Simulation summary

Task: estimate the GGA-PBE result for B2 ruthenium aluminide in Pm$\bar{3}$m.
Answer: density 7.849 g/cm³, mean distance to the nearest neighbour 2.601 Å, lattice constant a 3.003 Å and mean distance from the Al site to its 8 nearest neighbours 2.601 Å
When it is measured, the density is 7.87 g/cm³ (CsCl type (B2), theoretical density) and a = 2.992 Å (quoted from Fleischer et al.).

Task: estimate the GGA-PBEsol result for SnSiC2 in P3m1.
Answer: density 5.427 g/cm³, mean distance to the nearest neighbour 1.974 Å, lattice constant a 3.320 Å, lattice constant c 10.95 Å and mean distance from the Sn site to its 4 nearest neighbours 2.113 Å

Q: What does GGA-PBEsol give for rhombohedral Sn$_{2}$SSe in R$\bar{3}$m?
A: The density is 5.814 g/cm³, the mean distance to the nearest neighbour is 2.899 Å, the lattice constant a is 4.131 Å, the lattice constant c is 20.20 Å and the mean distance from the Sn site to its 6 nearest neighbours is 2.920 Å.

Q: What does GGA-PBE give for orthorhombic Ge$_{2}$ZrTiO$_{6}$ in Pmm2?
A: The density is 4.539 g/cm³, the mean distance to the nearest neighbour is 1.960 Å, the lattice constant a is 3.887 Å, the lattice constant b is 7.705 Å, the lattice constant c is 4.646 Å and the mean distance from the Ge site to its 8 nearest neighbours is 2.591 Å.

Task: estimate the r²SCAN result for PtCo3Si4 in R3.
Answer: density 8.753 g/cm³, mean distance to the nearest neighbour 2.340 Å, lattice constant a 6.351 Å, lattice constant c 7.890 Å and mean distance from the Co site to its 13 nearest neighbours 2.576 Å

Task: estimate the r²SCAN result for hexagonal CdIn$_{2}$SiO$_{6}$ in P$\bar{6}$m2.
Answer: density 6.109 g/cm³, mean distance to the nearest neighbour 1.932 Å, lattice constant a 3.458 Å, lattice constant c 12.23 Å and mean distance from the Si site to its 5 nearest neighbours 1.851 Å

Q: What does DFT-LDA give for tetragonal NiCu$_{3}$As$_{2}$ in P$\bar{4}$m2?
A: The density is 8.511 g/cm³, the mean distance to the nearest neighbour is 2.406 Å, the lattice constant a is 3.696 Å, the lattice constant c is 5.700 Å and the mean distance from the Ni site to its 12 nearest neighbours is 2.527 Å.

Task: estimate the DFT-LDA result for tetragonal KLiPb$_{2}$Cl$_{6}$ in P4/mmm.
Answer: density 3.368 g/cm³, mean distance to the nearest neighbour 2.971 Å, lattice constant a 5.490 Å, lattice constant c 11.01 Å and mean distance from the K site to its 12 nearest neighbours 3.905 Å

Task: estimate the GGA-PBE result for orthorhombic WMoO$_{6}$ in Cmcm (Cmcm ordering, 100% unlike pairs).
Answer: density 5.397 g/cm³, lattice constant a 7.577 Å, lattice constant b 8.103 Å and lattice constant c 7.533 Å

Task: estimate the GGA-PBEsol result for L12 Pt$_{3}$Ag.
Answer: density 18.80 g/cm³, mean distance to the nearest neighbour 2.787 Å, lattice constant a 3.941 Å and mean distance from the Ag site to its 12 nearest neighbours 2.787 Å
As measured, Pt3Ag (Pm-3m) has a = 3.9 Å (AuCu3 I type (L1_2)).

Q: What does GGA-PBE give for beta-cuprous chloride?
A: The density is 4.115 g/cm³, the mean distance to the nearest neighbour is 2.333 Å, the lattice constant a is 3.820 Å, the lattice constant c is 6.324 Å and the mean distance from the Cu site to its 4 nearest neighbours is 2.350 Å.
In experiments on CuCl (P63mc), a = 3.91, c = 6.42 Å (high-temperature form, above 412 C). In experiments on CuCl (γ, zincblende, F-43m), the density is 4.14 g/cm³.

Task: estimate the GGA-PBE result for tetragonal Li$_{4}$MoO$_{4}$ in I4/m.
Answer: density 3.282 g/cm³, mean distance to the nearest neighbour 1.929 Å, lattice constant a 7.680 Å, lattice constant c 3.220 Å and mean distance from the Mo site to its 4 nearest neighbours 1.927 Å